KLaZr2O6 in Pmm2 | LDA (remark: doubtful: it includes the strain energy of another functional's geometry) | E_form: -3.51 eV/atom
InAlPAs in R3m | r²SCAN | average volume per atom: 24.3 Å³/atom
rutile-type ZrO2 in P42/mnm, +1.2% biaxial strain in the (001) plane | GGA-PBEsol | strain energy: 3.501 meV per atom | half-trace of the in-plane stress tensor (compression negative): 3.940 GPa
Pb2F2ClBr in P4mm | PET-MAD-S 1.6 (machine-learned potential) | single-crystal elastic constant C44: 19.37 GPa | νH: 0.317 | longitudinal sound velocity vl (polycrystalline): 3.094 km/s | aggregate shear-wave velocity VS: 1.601 km/s | Debye temperature ΘD from the average sound velocity: 191.6 K
Cu2AlB2 in Cmmm | SevenNet-l3i5 (machine-learned potential) (remark: without LO-TO splitting) | highest optical phonon frequency at Γ: 934 cm-1
IrPtGe2 in Pmn21, P = 12 GPa | PET-OMat-S (machine-learned potential) | average volume per atom: 15.3 Å³/atom
HgCd2S2Se in P3m1 | GGA-PBEsol (remark: doubtful) | single-crystal elastic constant C44: 13.49 GPa | νH: 0.380 | longitudinal sound velocity vl (polycrystalline): 3.586 km/s | aggregate shear-wave velocity VS: 1.579 km/s | Debye temperature ΘD from the average sound velocity: 179.0 K
Gd2Fe17B3 in R-3m | PBE+U | magnetization M: 0.93 μ_B/atom
HfTa3O8 in Cmmm | SevenNet-l3i5 (machine-learned potential) | bulk modulus B: 248 GPa
SnSiO4 in Cmmm, (010) in-plane biaxial strain of +1% | GGA-PBEsol | maximum first-shell O–neighbour separation r_max: 2.271 Å | perpendicular strain ε⊥ along the (010) normal: -0.222 %
AlB2-type tantalum diboride | r²SCAN | single-crystal elastic constant C13: 208.9 GPa | single-crystal elastic constant C33: 470.8 GPa | single-crystal elastic constant C44: 220.0 GPa | νH: 0.230 | longitudinal sound velocity vl (polycrystalline): 6.960 km/s | aggregate shear-wave velocity VS: 4.121 km/s
Ag2ZnSnH8 in P3m1 | AM05 | electronic density of states near the Fermi level (within about 0.4 eV): 0.102 states/eV per atom
S in P3121 | GGA-PBE | Voigt–Reuss–Hill shear modulus: 3.58 GPa | modulus of elasticity (Hill average): 8.98 GPa | single-crystal elastic constant C11: 1.69 GPa | single-crystal elastic constant C12: 0.69 GPa | single-crystal elastic constant C13: 0.86 GPa [measured: S (Fddd): Young's modulus 19.4 GPa; S (orthorhombic, Fddd): shear modulus 5.3 GPa (single crystal, 298 K, isotropic aggregate value)]
K3B2Nb3O12 in P31m, (0001) in-plane biaxial strain of +0.8% | GGA-PBEsol | perpendicular strain ε⊥ along the (0001) normal: -0.746 %
MgGeO3 in R32, -0.8% biaxial strain in the (11-20) plane | r²SCAN | unit-cell edge length a: 4.968 Å | cell length c: 13.24 Å | mass per unit volume: 5.066 g/cm3 | average distance from each atom to its closest neighbor: 1.918 Å | shortest Mg nearest-neighbour distance: 1.964 Å | maximum first-shell Mg–neighbour separation r_max: 2.176 Å [measured: unstrained MgGeO3 (ilmenite, R-3): density 4.97 g/cm³]
SiC in Pmm2 | LDA | electronic density of states near the Fermi level (within about 0.2 eV): 0.171 states/eV per atom
GeSnS2Se2 in P3m1 | r²SCAN+D3(BJ) | mass per unit volume: 4.985 g/cm3 | average distance from each atom to its closest neighbor: 2.551 Å | unit-cell edge length a: 3.626 Å | cell length c: 12.10 Å | average distance from the Ge site to its 6 nearest neighbors: 2.521 Å
Sc5AlN6 in C2/m | HSE06 | computed band gap Eg: 1.19 eV
Ge7S3Se4 in R3m, R3m-type order, 14% pairs of dissimilar atoms | r²SCAN (remark: doubtful: it includes the strain energy of another functional's geometry) | E_form: -0.16 eV/atom
Hf3S2Se3Te in P3m1, (0001) in-plane biaxial strain of +2.4% | r²SCAN+D3(BJ) | perpendicular strain ε⊥ along the (0001) normal: -1.158 %
B4N3As in Amm2, on the lattice of B4N3P | r²SCAN+rVV10 | average distance from each atom to its closest neighbor: 1.522 Å | average distance from the As site to its 3 nearest neighbors: 1.723 Å
Y2InGaO6 in P-6m2, P = 4 GPa | GGA-PBEsol | volumetric change: -2.296 %
RbNiPO4 in Pna21 | PBE+U | average volume per atom: 15.9 Å³/atom
AlBSb2 in P-6m2 | PBE+D3(BJ) | E_form: 1.05 eV/atom
tungsten(IV) sulfide, nanosheet, +1.5% equibiaxial in-plane strain | GGA-PBE | ionization energy: 5.45 eV
perovskite yttrium orthochromite, (100) in-plane biaxial strain of -1% | revTPSS (remark: not the ground state) | harmonic average of the effective mass of holes over crystal directions: 2.391 m0 | largest local magnetic moment (spin contribution): 2.757 μB [measured: YCrO3 (Pnma): ordered moment 2.45 μB (for Cr, at 12 K, by neutron diffraction, on a powder)]
WMo2N3 in C2/m | GGA-PBEsol | shortest W nearest-neighbour distance: 2.147 Å | maximum first-shell W–neighbour separation r_max: 2.160 Å
CuAsS2 in P-4m2 | GGA-PBEsol | electronic density of states near the Fermi level (within about 0.2 eV): 0.266 states/eV per atom | mean carrier speed at the Fermi energy: 6.059 10⁵ m/s
W4Se7Te in P3m1, (0001) in-plane biaxial strain of -1.5% | PBE+D3(BJ) | average volume per atom: 19.9 Å³/atom
GaN in P-6m2 | vdW-DF-C09 (remark: doubtful: it relaxed to a cell whose proportions differ from the given one's by over 8%) | computed band gap Eg: 1.09 eV [measured: GaN (phase not stated): band gap 3.5 eV (direct, at low temperature)]
Br2Cl3F3 in Cm | PBE+D3(BJ) | unit-cell edge length a: 8.546 Å | length of lattice vector b: 6.293 Å | cell length c: 6.560 Å | mass per unit volume: 3.049 g/cm3 | average distance from each atom to its closest neighbor: 2.053 Å | cell angle beta (conventional cell): 93.63 degrees
Zr2Ge2SO in P4mm | HSE06 | computed band gap Eg: 0.00 eV